Calculations on a neutral oxygen monovacancy in CdGa2O4 spinel (28-atom supercell, referenced to the pure elements) with MACE-MPA-0+D3(BJ) (machine-learned potential) yield a formation energy of 4.31 eV.
With DFT (LDA), we obtain for the (110) surface of NaCl-type HfC (9.7 Å slab) a mean distance to the nearest neighbour of 2.201 Å, a distance between the film's outermost nuclei of 7.942 Å and a shortest distance between two atoms of 2.148 Å.
With HSEsol, we obtain for a slab cut parallel to the (001) plane of YbTe (thickness ~12 Å, Zn replacing the outermost Yb atoms) a theoretical band gap of 0.00 eV.
With PBE0@PBE, we obtain for a free-standing 2D crystal of orthorhombic MoO3 (2-layer slab) a theoretical smallest direct gap of 4.856 eV. When MoO3 (orthorhombic alpha-MoO3, Pnma) is measured, the smallest direct gap is 3.2 eV (nanostructure, diffuse reflectance spectroscopy).